formula & space group & case & method & remark & top zone-centre optical mode [cm⁻¹] & expt. \\
\hline
InAlPAs & R3m & +2% biaxial strain in the (0001) plane & GFN1-xTB (tight binding) & without LO-TO splitting & 349 & - \\
wurtzite indium nitride & - & - & vdW-DF-cx & without LO-TO splitting & 538 & InN (F-43m): highest zone-centre phonon 457 cm⁻¹ (film, Raman scattering) \\
KNbO$_3$ (potassium niobate) & Pm$\bar{3}$m & - & PET-MAD-S 1.6+D3(BJ) (machine-learned potential) & without LO-TO splitting & 454 & highest zone-centre phonon 826 cm⁻¹ (cubic, 710 K, LO3 mode, IR reflectance) \\
CoNiSi4 & P4/mmm & -4.5% biaxial strain in the (001) plane, other dimensions held & SevenNet-0 (machine-learned potential) & without LO-TO splitting & 445 & - \\
SrMnAsBi & I4/mmm & - & PET-OMat-S (machine-learned potential) & without LO-TO splitting & 195 & - \\
NiFeSb & F-43m & - & r²SCAN & not the ground state; without LO-TO splitting & 236 & - \\
NiCu2 & I4/mmm & +1.6% biaxial strain in the (001) plane, other dimensions held & MEAM (force field) & without LO-TO splitting & 228 & - \\
FePtNi2 & Pmma & - & PET-OMat-S (machine-learned potential) & without LO-TO splitting & 244 & - \\
GeSe & - & sheet, +3% biaxial strain in its plane & PET-OMAD-S (machine-learned potential) & without LO-TO splitting & 239 & - \\
ordered NaBa$_{1.5}$Sr$_{1.5}$ & R3m & - & SevenNet-0 (machine-learned potential) & without LO-TO splitting & 97 & - \\
CoPtSi$_4$ & R$\bar{3}$m & - & PET-OMat-S (machine-learned potential) & without LO-TO splitting & 388 & - \\
metacinnabar (mercury sulfide) & - & - & DFT-LDA & without LO-TO splitting & 184 & HgS (F-43m): highest zone-centre phonon 177 cm⁻¹ (film, optical spectra) \\
Al2O3 & R3m & - & rigid-ion Morse (force field) & without LO-TO splitting & 883 & Al2O3 (corundum, R-3c): highest zone-centre phonon 751 cm⁻¹ (ceramic, Raman backscattering) \\
ZnO (zinc oxide) & P4$_2$/mnm & (001)-plane biaxial strain: +3% & revPBE+D3(BJ) & without LO-TO splitting & 559 & ZnO (P63mc): highest zone-centre phonon 552 cm⁻¹ (the silent B1 mode, at 10 K, by inelastic neutron scattering, on a single crystal) \\
Rb4SeS4 & P-43m & - & GGA-PBE & without LO-TO splitting & 267 & - \\
ordered ZnS$_{0.5}$Te$_{0.5}$ & R3m & (0001)-plane biaxial strain: -0.8% & PET-OMAD-S (machine-learned potential) & without LO-TO splitting & 298 & - \\
L12 FePt$_3$ & Pm$\bar{3}$m & - & SevenNet-0 (machine-learned potential) & not the ground state; without LO-TO splitting & 137 & - \\
Nb$_2$MoVO$_8$ & Cmm2 & - & PET-OMat-S (machine-learned potential) & not the ground state; doubtful: it relaxed to a cell whose proportions differ from the given one's by over 8%; without LO-TO splitting & 774 & - \\
W3MoO12 & Cmmm & - & PET-OMat-S (machine-learned potential) & without LO-TO splitting & 975 & - \\
SnPbO2 & P4mm & -4.5% biaxial strain in the (001) plane & PBE+D3(BJ) & without LO-TO splitting & 507 & - \\
B5N3Sb2 & R3m & - & PET-MAD-S 1.6 (machine-learned potential) & without LO-TO splitting & 1143 & - \\
ordered Cs$_{0.25}$Rb$_{0.75}$I$_{0.5}$Br$_{0.5}$ & I4/mmm & - & GGA-PBE & without LO-TO splitting & 86 & - \\
MgZn$_6$O$_7$ & C2/m & - & MACE-MPA-0+D3(BJ) (machine-learned potential) & without LO-TO splitting & 519 & - \\
ordered In$_{0.75}$Al$_{0.125}$Ga$_{0.125}$S & Amm2 & - & MACE-MPA-0 (machine-learned potential) & without LO-TO splitting & 407 & - \\